Computed values

Calculations on Ca2InN (No. 63) with r2SCAN yield a plasma energy ħω_p along a of 4.0 eV, a plasma frequency along the b axis of 0.53 eV and a Drude plasma energy ħω_p in the c direction of 2.8 eV.
Calculations on body-centered tetragonal In with r2SCAN yield a Drude plasma energy of 10.6 eV, an rms Fermi velocity of 1.69 ×10⁶ m/s, a sum of the spin-up and spin-down DOS at the Fermi energy of 0.40 per eV per atom, a λ of 1.13, an electron–phonon transport coupling constant λtr of 0.95 and a phonon energy at 50% of the integrated transport EPC strength λtr of 4.7 meV. Experiment gives it a plasma energy of 10.9 eV (unrestricted Drude plus two-Lorentz fit) and an electron–phonon coupling constant of 0.8.
With PBEsol, we obtain for AlCo4Fe2Si (No. 166) a ħω_p (majority spin) of 5.3 eV, a N(EF) for majority spin of 0.19 per eV per atom, a λep for majority-spin carriers of 0.17, a λtr (majority spin) of 0.18, an ωp for minority-spin electrons of 1.5 eV and a minority-spin DOS at EF of 0.16 per eV per atom.
With r2SCAN, we obtain for NiGa2 (I4/mmm) a Drude plasma energy of 6.7 eV, an rms Fermi velocity of 0.86 ×10⁶ m/s, a sum of the spin-up and spin-down DOS at the Fermi energy of 0.35 per eV per atom, a λ of 0.39, an electron–phonon transport coupling constant λtr of 0.39 and a phonon energy at 50% of the integrated transport EPC strength λtr of 15 meV.
With PBEsol+SOC, we obtain for Al2BaSn2Sr2 (No. 71) a Drude plasma energy of 2.2 eV, an rms Fermi velocity of 0.45 ×10⁶ m/s, an ω_log of 13 meV, a coupling-weighted RMS phonon energy of 16 meV, an electron-phonon coupling constant λ times mean square phonon energy of 67 meV² and a λ-weighted median phonon energy of 13 meV.
With PBEsol+SOC, we obtain for NbO-type NW a Drude plasma energy of 5.5 eV, an rms Fermi velocity of 0.64 ×10⁶ m/s, an ω_log of 22 meV, a coupling-weighted RMS phonon energy of 34 meV, an electron-phonon coupling constant λ times mean square phonon energy of 620 meV² and a λ-weighted median phonon energy of 18 meV.
Calculations on BNi4Y (No. 191) with r2SCAN yield a Drude plasma energy of 3.6 eV, an rms Fermi velocity of 0.41 ×10⁶ m/s, an ω_log of 19 meV, a coupling-weighted RMS phonon energy of 27 meV, an electron-phonon coupling constant λ times mean square phonon energy of 160 meV² and a λ-weighted median phonon energy of 18 meV.
With r2SCAN, we obtain for GeSb3Zr5 (No. 193) a plasma energy ħω_p along a of 2.5 eV and a Drude plasma energy ħω_p in the c direction of 3.3 eV.
With r2SCAN, we obtain for CaGa3Zn (No. 119) a plasma energy ħω_p along a of 5.9 eV and a Drude plasma energy ħω_p in the c direction of 3.4 eV.
With r2SCAN, we obtain for MgRhRuTa (No. 216) a Drude plasma energy of 1.7 eV, an rms Fermi velocity of 0.46 ×10⁶ m/s, an ω_log of 19 meV, a coupling-weighted RMS phonon energy of 22 meV, an electron-phonon coupling constant λ times mean square phonon energy of 18 meV² and a λ-weighted median phonon energy of 21 meV.
Calculations on alpha2-GaTi3 with r2SCAN yield a Drude plasma energy of 2.5 eV, an rms Fermi velocity of 0.27 ×10⁶ m/s, a sum of the spin-up and spin-down DOS at the Fermi energy of 0.54 per eV per atom, a λ of 0.27, an electron–phonon transport coupling constant λtr of 0.29 and a phonon energy at 50% of the integrated transport EPC strength λtr of 25 meV.
Calculations on N8Ti7Zr (No. 225) with r2SCAN yield a Drude plasma energy of 7.2 eV, an rms Fermi velocity of 0.69 ×10⁶ m/s, a sum of the spin-up and spin-down DOS at the Fermi energy of 0.41 per eV per atom, a λ of 0.81, an electron–phonon transport coupling constant λtr of 1.06 and a phonon energy at 50% of the integrated transport EPC strength λtr of 27 meV.